First-principles data

According to DFT-PBEsol, a neutral Ba-on-Sr antisite (Ba_Sr) in intermetallic Ba3Sr2Al5Sn (space group P-6m2) (supercell size: 33 atoms) has a density of states within about 0.4 eV of the Fermi energy of 0.505 states/eV per atom.
According to DFT-r2SCAN, a neutral Co-on-Sc antisite in Sc2Co6B (space group Fm-3m) (36-atom cell) has a mean outward displacement of first-shell atoms from the defect site of -0.129 Å and a maximum host-atom displacement of 0.132 Å.
At the DFT-HSE06 level, a neutral Te-on-W antisite (site 1 of 4) in TaW4S9Te (space group R3m) (45-atom cell, from the pure elements) (remark: doubtful: it includes the strain energy of another functional's geometry) shows an E_f of 6.2 eV.
At the DFT-r2SCAN level, ordered Mg0.5Cd0.5S0.5Se0.5 (space group Pmc21) shows a computed bandgap of 2.4 eV.
According to HSE06+D3(BJ), Pt3S3Se7V2 (space group Cm) has a computed bandgap of 0.5 eV.
At the DFT-HSE06 level, the (010) surface of MnFe6Al5 (space group Cmmm) (6.0 Å film) shows a density of states within about 0.2 eV of the Fermi energy of 0.224 states/eV per atom, a degree of spin polarisation around EF of 28.62 % and a largest local magnetic moment (spin contribution) of 3.244 μB.
At the DFT-PBEsol level, a (100)-oriented surface of zinc antimonide (ZnSb2) (space group P43212) (8.9 Å thick layer) shows a conduction band minimum below the vacuum level of 4.0 eV.
At the DFT (LDA) level, nickel lead fluoride (NiPbF6) (space group R-3) shows a largest local magnetic moment (spin contribution) of 1.615 μB.
According to BEEF-vdW, a Ba atom occupying a Rb lattice site (Ba_Rb) (site 1 of 2) in rubidium chloride (RbCl) (space group R3m) (site fraction 1/14) (remark: doubtful) has a total spin moment per cell of 0.011 μB and a largest local magnetic moment (spin contribution) of 0.000 μB.
According to revPBE0, Cu2GeO4 (space group Fddd) has a computed widest DOS gap near the Fermi level EF of 4.040 eV, a computed highest occupied to lowest unoccupied eigenvalue gap of 4.040 eV and a largest local magnetic moment (spin contribution) of 0.768 μB. Experimentally, Cu2GeO4 (I41/amd) has an ordered moment of 0.89 μB (for Cu, 2 K, neutron powder diffraction).
At the DFT-HSE06 level, a N atom occupying an O lattice site (N_O) (site 2 of 4) in iridium bismuth oxide (IrBi3O7) (space group Cmcm) (site fraction 1/28) shows a density of states within about 0.4 eV of the Fermi energy of 0.176 states/eV per atom.
According to DFT-PBEsol, neutral H at an interstitial site (H_i) in GeSi13 (space group C2) (supercell size: 56 atoms) has a computed widest DOS gap near the Fermi level EF of 0.336 eV and a computed highest occupied to lowest unoccupied eigenvalue gap of 0.000 eV.
According to r²SCAN+rVV10, a neutral Sn-on-Ge antisite (Sn_Ge) (site 5 of 7) in tin germanide (SnGe11) (space group Pmm2) (germanium-rich, 24 atoms/cell) (remark: doubtful: it includes the strain energy of another functional's geometry) has an E_f of -0.1 eV.
According to DFT-PBEsol, a (010)-oriented surface of silver aluminum telluride (Ag2AlTe3) (space group Cc) (19.9 Å thick layer) has a density of states within about 0.2 eV of the Fermi energy of 0.584 states/eV per atom.
At the HSE12s level, a slab cut parallel to the (001) plane of yttrium antimonide (Y2Sb) (thickness ~8 Å, Sc replacing the outermost Y atoms) shows a WF of 2.9 eV.
At the PET-OMAD-S (machine-learned potential) level, intermetallic Rh2In9 (space group P21/c) shows a formation energy per atom of -0.2 eV/atom.
According to DFT-PBEsol, the (100) surface of Ru3Al2B2 (space group Cmmm) (6.0 Å film) has a WF of 4.2 eV.
At the DFT-r2SCAN level, lanthanum platinum germanide (LaPtGe2) (space group P21/m) shows a density of states within about 0.4 eV of the Fermi energy of 0.364 states/eV per atom.
At the DFT-HSE06 level, the (100) OSiZr3 surface (space group Cmcm) (5.2 Å thick layer) (remark: doubtful: it includes the strain energy of another functional's geometry) shows a surface energy σ of 2.0 J/m².
At the DFT-r2SCAN level, a substitutional Li atom (Li_Ge) (site 1 of 2) in ST12 Ge (site fraction 1/48) shows a unit cell dimension a of 5.952 Å, a c-axis length of 7.115 Å, a ⟨dNN⟩ (dopant site, 4-fold coordination) of 2.823 Å and a relative change in volume per atom of 0.117 %.
At the DFT-PBEsol level, a (100)-oriented surface of iron iridium boride (FeIrB) (space group Fdd2) (8.4 Å thick layer) shows a magnetic moment of 0.8 μB per atom.
At the rev-vdW-DF2 level, Sc6AsP2Sb3 (space group C2/m) shows a density of states within about 0.4 eV of the Fermi energy of 0.266 states/eV per atom and an excess enthalpy over a mechanical mixture of R-3m Sc2AsSb and R-3m Sc2PSb of 2.258 meV atom⁻¹.
According to SevenNet-0 (machine-learned potential), the (010) intermetallic Zr2CoNi surface (space group P21/m) (4.0 Å thick layer) has a surface energy σ of 1.7 J/m².
At the DFT-r2SCAN level, a (10-10)-oriented surface of lanthanum zinc germanide (La2Zn6Ge3) (space group P-62m) (6.6 Å thick layer) (remark: doubtful) shows a density of states within about 0.2 eV of the Fermi energy of 0.390 states/eV per atom.